DFT results

Within PBEsol, WZrTi2N2 (Amm2) is found to have a DOS near E$_{F}$ (about ±0.2 eV) of 0.547 states/eV per atom, a ħω_p (directional average) of 3.745 eV and a direction-averaged ρλ of 13.03 10⁻¹⁶ Ω m². Al1 Cu1 Ru2 (I$\bar{4}$m2) was studied in LDA, where its DOS near E$_{F}$ (about ±0.2 eV) equals 0.951 states/eV per atom and its average v$_{F}$ equals 2.673 10⁵ m/s. 4H-Ag (P63/mmc) (-3% biaxial strain in the (0001) plane) was studied in PBE, where its DOS near E$_{F}$ (about ±0.2 eV) equals 0.273 states/eV per atom, its average v$_{F}$ equals 13.92 10⁵ m/s and its direction-averaged in-plane stress σ$_{ip}$ (positive for tension) equals -6.739 GPa. Within PBE, Pd1 Ru1 Si2 (P4/mmm) is found to have a DOS near E$_{F}$ (about ±0.2 eV) of 0.443 states/eV per atom and an average v$_{F}$ of 5.102 10⁵ m/s. N1 Ti1 (Fm$\bar{3}$m) (at the lattice parameters of TiC) was studied in PBEsol, where its DOS near E$_{F}$ (about ±0.2 eV) equals 0.442 states/eV per atom, its average v$_{F}$ equals 6.818 10⁵ m/s, its ħω_p (directional average) equals 7.503 eV and its direction-averaged ρλ equals 6.183 10⁻¹⁶ Ω m². Measurements on unstrained N1 Ti1 (Fm-3m) find a plasma energy of 7 eV. Within PBE, Al2 Sr1 (Fd$\bar{3}$m) (at the lattice parameters of LaAl$_{2}$) is found to have a DOS near E$_{F}$ (about ±0.2 eV) of 0.476 states/eV per atom. D022 VAl3 (I4/mmm) (at 12 GPa) was studied in PBE (remark: doubtful), where its DOS near E$_{F}$ (about ±0.2 eV) equals 0.176 states/eV per atom. Within revPBE, Ca2 N1 (R$\bar{3}$m) (under biaxial strain of +1.5% in the (0001) plane) is found to have a DOS near E$_{F}$ (about ±0.2 eV) of 0.296 states/eV per atom, an average v$_{F}$ of 4.786 10⁵ m/s, a ħω_p (directional average) of 2.709 eV, an unscreened plasma energy in the basal plane of 3.259 eV, a Drude plasma energy ħω_p along the c axis of 0.879 eV and a direction-averaged ρλ of 32.73 10⁻¹⁶ Ω m². As measured, unstrained Ca2 N1 (R-3m) has a plasma energy of 2.78 eV (Drude-Lorentz fit to reflectivity). NbTiMo2 (Fm-3m) was studied in r²SCAN, where its DOS near E$_{F}$ (about ±0.2 eV) equals 1.099 states/eV per atom, its average v$_{F}$ equals 5.144 10⁵ m/s, its ħω_p (directional average) equals 7.763 eV and its direction-averaged ρλ equals 5.197 10⁻¹⁶ Ω m². Ga3 Nb1 (I4/mmm) (under biaxial strain of -0.75% in the (001) plane) was studied in PBEsol, where its DOS near E$_{F}$ (about ±0.2 eV) equals 0.161 states/eV per atom, its average v$_{F}$ equals 3.609 10⁵ m/s, its ħω_p (directional average) equals 2.340 eV, its unscreened plasma energy in the basal plane equals 2.229 eV, its Drude plasma energy ħω_p along the c axis equals 2.547 eV and its direction-averaged ρλ equals 44.86 10⁻¹⁶ Ω m². Within TPSS, MgAgSn (F-43m) (on the lattice of MgCuSn) is found to have a DOS near E$_{F}$ (about ±0.2 eV) of 0.314 states/eV per atom and an average v$_{F}$ of 10.95 10⁵ m/s. Within r²SCAN, Li1 Mg1 Pd1 Sn1 (F$\bar{4}$3m) is found to have a DOS near E$_{F}$ (about ±0.2 eV) of 0.254 states/eV per atom and an average v$_{F}$ of 10.28 10⁵ m/s.